Simulation summary

| crystal | symmetry | system | theory | remark | result | measured |
|---|---|---|---|---|---|---|
| Hg₃SSeTe | P3m1, #156 | - | PET-OMat-S (machine-learned potential) | - | Voigt–Reuss–Hill shear modulus 13.05 GPa; Hill-averaged Young's modulus 35.27 GPa; elastic tensor component C11 61.32 GPa; elastic tensor component C12 29.08 GPa; elastic tensor component C13 26.58 GPa; elastic tensor component C33 69.40 GPa | - |
| TiTaNb2N4 | P4mm | - | GGA-PBEsol | - | ΔH_f -1.34 eV atom⁻¹ | - |
| BeAg₂TiS₄ | I4̄2m, #121 | - | PET-OMAD-S (machine-learned potential) | - | elastic tensor component C44 19.54 GPa; VRH Poisson's ratio 0.389; longitudinal sound velocity v_l (polycrystalline) 4.843 km/s; polycrystalline transverse sound velocity 2.068 km/s; θ_D from the mean sound velocity 258.4 K | - |
| AgLi2LaP2 | P-3m1 | - | GGA-PBEsol | doubtful: the gap is so narrow that the bands may be inverted | hole eff. mass (directional harmonic avg.) 0.414 mₑ | - |
| Zr₂Pt₂SnSi | R3m, #160 | - | HSE | - | calculated minimum vertical band gap 1.857 eV | - |
| La₄N₂O₃ | C2/m, #12 | - | r²SCAN | - | average electron effective mass 1.02 mₑ | - |
| MoRuNi₂ | I4/mmm, #139 | - | r²SCAN | - | crystal density 10.50 g/cc; average nearest-neighbour interatomic distance 2.565 angstrom; a-axis length 3.627 angstrom; cell length c 7.562 angstrom; average Ru-site bond length (12 nearest neighbors) 2.601 angstrom | - |
| Bi₄Te₃S₃ | Pmn2₁, #31 | - | optB86b-vdW | doubtful | hole eff. mass (directional harmonic avg.) 0.603 mₑ | - |
| La2Rh3Ge | R-3m | on the lattice of Y2Rh3Ge | r²SCAN | - | average nearest-neighbour interatomic distance 2.661 angstrom; average La-site bond length (16 nearest neighbors) 3.160 angstrom | - |
| CaIrO3-type MgSiO₃ | - | under uniaxial strain of +2% in the [010] direction, other dimensions fixed | WC | - | elastic strain energy 4.048 meV atom⁻¹; uniaxial stress (tension positive) 7.676 GPa | - |
| SiP | C2/m, #12 | under uniaxial strain of +1.5% in the [010] direction | HSE06+D3(BJ) | - | calculated E_g 1.05 eV | unstrained SiP (Cmc21): band gap 1.71 eV |
| Ba₄Li₃AgSb₄ | Imm2, #44 | - | HSE | - | calculated minimum vertical band gap 1.347 eV | - |